Comparing methods with experiment: volume

### orthorhombic AgSCN
| source | value | notes |
|---|---|---|
| PBEsol | 19.57 Å³/atom | calculated |
| r2SCAN | 20.23 Å³/atom | calculated |
| HSE06 | 21.73 Å³/atom | calculated |
| HISS | 21.57 Å³/atom | calculated |
| LDA | 18.08 Å³/atom | calculated |
| lab | 20.16 Å³/atom | diffraction |

### UAsS (P4/nmm)
| source | value | notes |
|---|---|---|
| PBE | 20.18 Å³/atom | calculated |
| PET-OMat-S (machine-learned potential) | 19.97 Å³/atom | calculated |
| r2SCAN | 21.43 Å³/atom | calculated |
| HSE06 | 21.38 Å³/atom | calculated |
| PBEsol | 19.09 Å³/atom | calculated |
| lab | 20.18 Å³/atom | diffraction |
| lab | 20.41 Å³/atom | diffraction |

### CsTbSiS4 (P212121)
| source | value | notes |
|---|---|---|
| r2SCAN+rVV10 | 26.44 Å³/atom | calculated |
| lab | 26.80 Å³/atom | diffraction |

### NaO (P-62m)
| source | value | notes |
|---|---|---|
| a learned potential, on a structure that the potential relaxed and DFT didn't, by a learned potential, on a structure that it relaxed and DFT didn't | 12.12 Å³/atom | calculated |
| lab | 12.40 Å³/atom | diffraction |